Calculations on rock-salt YS (Fm-3m) with rSCAN yield a cell volume per atom of 21.0 Å3/atom. Measurements on it find a volume of 20.65 Å³/atom (diffraction). With PBE+U, we obtain for orthorhombic FeGdGe2O7 (Cmme, orthorhombic) a cell volume per atom of 11.9 Å3/atom. Calculations on TmCo4C4 (P42/n) with GGA-PBE yield a cell volume per atom of 9.8 Å3/atom. Calculations on tetragonal NaO3Ti (P4mm, tetragonal) with r²SCAN yield a cell volume per atom of 13.0 Å3/atom. With LDA, we obtain for hexagonal S4TaW (P-6m2, hexagonal) a cell volume per atom of 17.6 Å3/atom. Calculations on monoclinic Nb2O8TiV (Cm, monoclinic) (+0.75% uniaxial strain along [001]) with LDA yield a cell volume per atom of 12.3 Å3/atom. Calculations on tetragonal FeMn2Ni (P4/mmm, tetragonal) with SevenNet-l3i5 (machine-learned potential) (remark: not the ground state; doubtful: it relaxed to a cell whose proportions differ from the given one's by over 8%) yield a cell volume per atom of 10.8 Å3/atom. With rev-vdW-DF2, we obtain for monoclinic Mo2ReS8Ta (P2/m, monoclinic) (at 4.5 GPa) a cell volume per atom of 16.6 Å3/atom. Calculations on orthorhombic bismuth oxychloride (BiOCl) (Pnma, orthorhombic) with LDA yield a cell volume per atom of 17.9 Å3/atom. Experiment gives BiOCl (P4/nmm) a volume of 18.59 Å³/atom (diffraction). With GGA-PBE, we obtain for rhombohedral BaF2HfO2 (R3m, rhombohedral) a cell volume per atom of 14.9 Å3/atom. With GGA-PBE, we obtain for zinc-blende cadmium oxide a cell volume per atom of 17.0 Å3/atom. When CdO (Fm-3m) is measured, the volume is 12.95 Å³/atom (diffraction). With revPBE+D3(BJ), we obtain for Sn5Ge11 (P3m1) (at 1 GPa) a cell volume per atom of 25.9 Å3/atom. With AM05, we obtain for perovskite rubidium manganese fluoride (Pm-3m, cubic) (+2% biaxial strain in the (001) plane) a cell volume per atom of 15.6 Å3/atom. Calculations on monoclinic MoNb2W2 (C2/m, monoclinic) (-3% biaxial strain in the (001) plane) with LDA yield a cell volume per atom of 15.6 Å3/atom. Calculations on hexagonal N2TaV (P-6m2, hexagonal) (-2% biaxial strain in the (0001) plane) with r²SCAN yield a cell volume per atom of 9.4 Å3/atom. Calculations on cubic O4Zn3 (Fd-3m, cubic) with PET-OMat-S (machine-learned potential) yield a cell volume per atom of 11.1 Å3/atom.